First-principles data

B27 titanium monosilicide(001) (d_slab = 12.5 Å) was studied in r2SCAN (remark: doubtful: it includes the strain energy of another functional's geometry), where its surface energy equals 2.57 J/m². Within HSE06, the (11-20) surface of MgZnO2 in P3m1 (8.2 Å film) is found to have a calculated smallest direct gap of 3.633 eV. Experiment gives MgZnO2 (alloy, P63mc) a band gap of 4.5 eV (film). Within PBE+D3(BJ), a sheet of Ti2N2ClBr in Pmm2 (3 layers) (remark: doubtful) is found to have an electron affinity of 5.54 eV. calcium molybdate in I4₁/a, No. 88 was studied in PBEsol (remark: doubtful: it includes the strain energy of another functional's geometry), where its formation energy equals -2.58 eV per atom. Measurements on it find a formation enthalpy of -1546 kJ/mol (powellite, tetragonal, 298 K). Within PBEsol+D3(BJ), a (112̄0)-cut slab of calcium disilicide (around 12 angstroms thick, outermost calcium swapped out for lanthanum) is found to have a work function of 3.77 eV. calcium zirconate(112̄0) in P3m1, No. 156 (d_slab = 5.3 Å) was studied in HSE06@PBE, where its ionization potential equals 6.27 eV. lithium tantalate(010) in Cmcm, No. 63 (d_slab = 7.5 Å) was studied in PET-OMat-S+D3(BJ) (machine-learned potential), where its surface energy equals 2.93 J/m². Within PBE, Na₂Zn in I4/mcm, No. 140 is found to have a calculated band gap of 0.00 eV. A sheet of SnGeSSe in Pm (2 layers) was studied in LDA, where its cleavage energy equals 0.46 J/m². Sn₂Si₃CGe₄ in Imm2, No. 44 was studied in LDA, where its density of states within about 0.4 eV of the Fermi level equals 0.140 states/eV per atom. Within PBE, Ga2AlN3 in Cm is found to have a mean distance from Al to its 4 nearest neighbours of 1.917 Å. Cd10Se8TeS in C222 was studied in PBE, where its hole mass (harmonic mean over directions) equals 0.150 m_e and its energy of mixing from Cd5Se4Te and Cd5Se4S in the I-4m2 structure equals 0.517 meV/atom. hcp silver(0001) in P6₃/mmc, No. 194 (d_slab = 7.1 Å) was studied in PBE (remark: doubtful: it includes the strain energy of another functional's geometry), where its surface energy equals 0.74 J/m². Measurements on Ag (Fm-3m) find a mean surface energy of 1.14 J/m² (crystal-vapour). SbAlSe₃ in P3m1, No. 156 was studied in PBE+D3(BJ), where its formation energy equals -0.47 eV per atom. Within PBEsol, F substituting for O (2-fold site) in α-Sr3P2O8 in R-3m (3.12% F) is found to have a net spin moment of the cell of 1 μB and a largest spin moment on one atom of 0.276 μB. Ag₃Al₄(112̄0) in R3m, No. 160 (d_slab = 5.8 Å) was studied in PBEsol, where its mean distance to the nearest neighbour equals 2.604 Å, its distance between the film's outermost nuclei equals 4.251 Å and its shortest distance between two atoms equals 2.584 Å. Within PBEsol, In replacing Si in zinc-blende Si₀.₅Ge₀.₅ (on 1 of 16 sublattice sites) is found to have a substitution energy of 0.68 eV. Neutral Sb on the Ga site (next to 3 As and 1 Sb) in In₂GaAs₂Sb in P3m1, No. 156 (36-atom simulation cell, with respect to the elemental phases) was studied in PBEsol, where its formation energy equals 1.34 eV. Within PBEsol, the (0001) surface of alpha-Ti in P63/mmc (4.6 Å film) is found to have a surface energy of 2.05 J/m². As measured, Ti (P63/mmc) has a mean surface energy of 1.7 J/m². ordered NbAs₀.₅P₀.₅(010) in Imm2, No. 44 (d_slab = 3.4 Å) was studied in PBEsol, where its electron affinity equals 4.86 eV. Within PBEsol, the (10-10) surface of NiAs-type VP in P63/mmc (13.4 Å film) is found to have a mean distance to the nearest neighbour of 2.337 Å, a distance between the film's outermost nuclei of 12.48 Å and a shortest distance between two atoms of 2.282 Å. Within r2SCAN, a neutral C vacancy (site 4 of 5) in SnSi4C5 in Cm (30-atom cell) is found to have a largest spin moment on one atom of 0.205 μB. Within PBE, double perovskite Sr₂LiReO₆ in Fm3̄m, No. 225 (remark: doubtful) is found to have a hole mass (harmonic mean over directions) of 1.654 m_e. The (11-20) surface of PtNiAl3 in P3m1 (8.3 Å film) was studied in PBE, where its mean distance to the nearest neighbour equals 2.470 Å, its distance between the film's outermost nuclei equals 6.295 Å and its shortest distance between two atoms equals 2.409 Å. Within RPBE, Ti substituting for Fe in rhombohedral BiFeO3 in R3c (1 in 6) (remark: doubtful: the moment doesn't fit the electron count, so bands are partly filled on this k-mesh) is found to have a net spin moment of the cell of 4.299 μB and a largest spin moment on one atom of 3.809 μB. A neutral vacancy on the Hf sublattice (site 2 of 3) in Hf₃ZrMoWN₆ in R3, No. 146 (supercell of 48 atoms) was studied in r2SCAN (remark: doubtful: the cell's symmetry or starting geometry may have kept it from a lower structure), where its largest shift of a host atom equals 0.299 Å. In replacing Sn in a sheet of SnBiSbTe₄ (on 1 of 4 sublattice sites) was studied in PBE, where its work function equals 4.74 eV. Within PBEsol, Cu₆Zn in C2/m, No. 12 is found to have a shortest distance between two atoms of 2.526 Å. Within MACE-MPA-0 (machine-learned potential), Si replacing Al (next to 6 Al, 2 Cu and 4 Ni) in NiCuAl₂ in P2/m, No. 10 (on 1 of 16 sublattice sites) is found to have a substitution energy of 0.21 eV. L21 TiCo₂Mn was studied in PBE, where its volume equals 12.5 Å³ per atom. Within PBEsol, a neutral vacancy on the Na sublattice in sodium hexafluorobismuthate in Fm3̄m, No. 225 (supercell of 32 atoms) is found to have a largest spin moment on one atom of 0.088 μB. Within LDA, 1T-titanium diselenide is found to have a density of states within about 0.2 eV of the Fermi level of 0.326 states/eV per atom and a mean Fermi velocity of 4.252 10⁵ m/s.